Computed values

With HSE06, we obtain for Mg4SSe2Te [P-4m2] (+0.8% uniaxial strain along [110]) a theoretical band gap Eg of 2.9 eV. Calculations on YInO3 [Pnma] (at 6 GPa) with r2SCAN yield a V/N of 12 Å³/atom. Experiment gives YInO3 (P63cm) at ambient pressure a volume of 13.86 Å³/atom (diffraction). With r2SCAN, we obtain for Sc6IrRuPt4 [C2/m] (remark: doubtful: the cells may differ in a second way, such as a distortion that only some of them made, so their differences needn't come from the stated change) a density of states within about 0.4 eV of the Fermi energy of 0.523 states/eV per atom and an enthalpy of mixing ΔH_mix from the P-3m1 end members Sc3RuPt2 and Sc3IrPt2 of 0.979 meV/atom. Calculations on RbKInF5 [Pmmm] with PET-MAD-S 1.6 (machine-learned potential) yield a lowest optical-branch frequency at the BZ center (negative for an imaginary mode) of -49.80 cm-1. With optPBE-vdW, we obtain for Sc2SeTe2 [R-3m] a lowest optical-branch frequency at the BZ center (negative for an imaginary mode) of 50.51 cm-1. With r2SCAN, we obtain for CsInBr2 [R-3m] (+2.25% biaxial strain in the (0001) plane) a lattice strain Δd/d0 of the (0001) planes of -3.650 %. With vdW-DF-C09, we obtain for 3R-AgGaO2 (-2% biaxial strain in the (0001) plane) a theoretical direct band gap of 1.637 eV. Experiment gives unstrained AgGaO2 (β, cristobalite structure, Pna21) a band gap of 2.18 eV. Calculations on AuCoTe2 [P6_3/mmc] with BLYP+U yield a V/N of 27 Å³/atom. With r²SCAN+D3(BJ), we obtain for stibnite Sb2S3 [Pnma] (+3% biaxial strain in the (001) plane) a maximum first-shell Sb–neighbour separation r_max of 2.868 Å and a lattice strain Δd/d0 of the (001) planes of -2.278 %. With DD-RSH-CAM, we obtain for Mg2ZnCdPt2O8 [Imm2] (+1% uniaxial strain along [010], other dimensions held) a theoretical band gap Eg of 4.0 eV. Calculations on HfZr3Cu2 [P4mm] with r2SCAN yield a ρ of 8.384 g/cc, an average nearest-neighbor distance of 2.838 Å, an a-axis length of 3.200 Å, a c of 11.20 Å and an average distance from the Cu site to its 12 nearest neighbors of 2.966 Å. Calculations on MgZn3Se2Te2 [Amm2] with PET-OMAD-S (machine-learned potential) yield a lowest optical-branch frequency at the BZ center (negative for an imaginary mode) of 41.36 cm-1. Calculations on Li4ZrS4 [I-42m] with OFR2 (remark: doubtful: the cell isn't fully relaxed) yield a V/N of 21 Å³/atom. Calculations on TiMoSb [I4mm] with vdW-DF3-opt2 yield a density of states within about 0.2 eV of the Fermi energy of 0.930 states/eV per atom and a mean carrier speed at the Fermi energy of 3.471 10⁵ m/s. With optB88-vdW, we obtain for Zr3Te2 [I4/mmm] a density of states within about 0.4 eV of the Fermi energy of 0.702 states/eV per atom. With r²SCAN+D3(BJ), we obtain for Ge3S3SeTe2 [P31m] a lowest optical-branch frequency at the BZ center (negative for an imaginary mode) of 57.24 cm-1. With HSE06, we obtain for Rb2Sc2F4BrCl3 [I4mm] a VRH shear modulus G of 22.20 GPa, a Hill-averaged Young's modulus of 56.59 GPa, a frequency of the highest optical mode at Γ in the computed cell of 562.8 cm-1, an enthalpy of mixing ΔH_mix from the P4/mmm end members RbScF2Cl2 and RbScF2Br2 of 1.829 meV/atom, a Poisson's ratio from the Hill-averaged bulk and shear moduli of 0.275 and a polycrystalline longitudinal sound velocity of 4.866 km s⁻¹. Calculations on LiInAs [P-3m1] with B1WC yield a V/N of 22 Å³/atom. Calculations on Cs2Li4Br5Cl [I-42m] (at 1.5 GPa) with HSE06 yield a V/N of 27 Å³/atom. With rev-vdW-DF2, we obtain for ilmenite-type LiNbO3 [R-3] (+4.5% shear strain between [1-100] and [11-20]) an E_strain of 4.019 meV/atom and a shear stress of 2.467 GPa. Calculations on BeCdZn2O4 [R3m] with SevenNet-0 (machine-learned potential) yield a lowest optical-branch frequency at the BZ center (negative for an imaginary mode) of 43.59 cm-1. With HSE06, we obtain for BaBi2O6 [P-31m] a theoretical band gap Eg of 2.8 eV. In the lab, it shows a band gap of 1.93 eV (PbSb2O6 type). With r2SCAN, we obtain for Ti4AlC2Se [P-6m2] a room-temperature resistivity of 17 micro-ohm cm. With mBEEF, we obtain for orthorhombic YAlO3 (-0.8% biaxial strain in the (001) plane) an E_strain of 1.739 meV/atom and an average in-plane stress (σxx + σyy)/2 (tensile > 0) of -3.051 GPa. Calculations on BaZnTe2O7 [Ama2] with r2SCAN yield a theoretical direct band gap of 2.467 eV. With HSE06, we obtain for ScAlWO6 [P-31c] a theoretical direct band gap of 4.410 eV. With vdW-DF-C09, we obtain for Hf3CN2 [I4/mmm] a density of states within about 0.2 eV of the Fermi energy of 0.236 states/eV per atom. Calculations on InSbSeTe2 [Cm] with rVV10 yield an a-axis length of 7.403 Å, a unit-cell edge length b of 4.277 Å, a c of 10.11 Å, a ρ of 6.106 g/cc, an average nearest-neighbor distance of 2.960 Å and an average nearest-neighbor distance around In (CN = 6) of 2.980 Å. Calculations on YScAl2N4 [C2/m] (+4.5% biaxial strain in the (001) plane) with RS-DDH yield a theoretical band gap Eg of 1.7 eV. With HSE06, we obtain for BaCuAuF6 [C2] (remark: without LO-TO splitting) a highest Γ-point phonon frequency of 553 cm-1. Calculations on Cs3Au2Br [P4/mmm] with PBEsol yield a mean high-frequency relative permittivity of 4.749, a static refractive index n(0) averaged over directions of 2.179 and a double refraction (ne − no) of -0.076. Calculations on RhPt2 [P-3m1] with PBEsol yield a Debye temperature (elastic) of 321.2 K.